DFT results

- scandium niobium carbide (ScNbC₂) in R-3m, +1% biaxial strain parallel to (0001), zero out-of-plane strain: AM05 DOS at the Fermi level 0.166 states/eV per atom, ⟨vF⟩ 5.290 10⁵ m/s
- cobalt nickel boride (CoNiB₂) in Amm2, -1.5% biaxial strain parallel to (001): PET-MAD-S 1.6 (machine-learned potential) average volume per atom 7.6 Å^3/atom
- calcium titanium oxide (CaTiO₃) in P4mm: DFT (r2SCAN) ρ 3.846 g/cm³, average nearest-neighbor distance 1.976 Å, unit cell dimension a 3.818 Å, cell length c 4.027 Å, avg. NN distance at the Ca site (12 neighbors) 2.776 Å; vs experimental value: CaTiO3 (perovskite, Pnma): density 4.03 g/cm³ (293 K)
- K₆NCl₃ in Fm-3m: r2SCANh calculated energy gap 0.54 eV
- Fe₃Co₄PtPd₄ intermetallic in Pmm2: DFT-PBEsol mean density of states in a window of roughly ±0.4 eV centred on EF 0.829 states/eV per atom, spin polarisation in the vicinity of the Fermi level -55.87 %, maximum site-projected spin moment 2.935 μB
- ordered In₀.₅Ga₀.₅AlO₃ in Cm, -1% uniaxial deformation along [100]: SevenNet-0 (machine-learned potential) average volume per atom 10.9 Å^3/atom
- TiCoIrAl intermetallic in Pmmm, +1% biaxial strain parallel to (010): DFT-PBE mean density of states in a window of roughly ±0.2 eV centred on EF 0.521 states/eV per atom, ⟨vF⟩ 3.745 10⁵ m/s, direction-averaged in-plane stress σip (positive for tension) 3.190 GPa
- Au, +1.6% biaxial strain parallel to (001): DFT-PBEsol average volume per atom 17.0 Å^3/atom; vs experimental value: unstrained Au (Fm-3m): volume 16.96 Å³/atom (diffraction)
- ZnSbAsO in P4/nmm, at 12 GPa: LAK mean density of states in a window of roughly ±0.2 eV centred on EF 0.048 states/eV per atom
- Ca₂SbTaO₆ in I4/m: DFT-PBE formation enthalpy -2.43 eV per atom
- MnFe₃ intermetallic in Pm-3m, +1% biaxial strain parallel to (001): DFT-PBE (remark: doubtful) mean density of states in a window of roughly ±0.2 eV centred on EF 1.680 states/eV per atom, ⟨vF⟩ 2.640 10⁵ m/s, strain energy per atom 2.710 meV/atom, direction-averaged in-plane stress σip (positive for tension) 3.843 GPa
- LiH₄CoO₄ in P-1: DFT-PBE calculated energy gap 1.16 eV